Calculated properties

compound & symmetry & case & method & result & observed \\
\hline
monoclinic TaPCl & Cm & - & r2SCAN+D3(BJ) & lattice constant a 16.34 Å; lattice constant b 3.322 Å; lattice constant c 6.594 Å; density 7.248 g/cm³; mean distance to the nearest neighbour 2.418 Å; β of the conventional cell 108.3 ° & - \\
face-centered cubic metallic rhodium & - & -1% equibiaxial strain in (110) & r²SCAN & volume 13.5 Å³/atom & unstrained Rh (Fm-3m): volume = 13.75 Å³/atom (diffraction) \\
orthorhombic PdCuAuIn & Pmmm & 3 GPa & r²SCAN & calculated band gap 0.00 eV & - \\
Cr2TiW2N5 & P3m1 & P3m1 order with 5% unlike pairs & GGA-PBEsol & volume 9.2 Å³/atom & - \\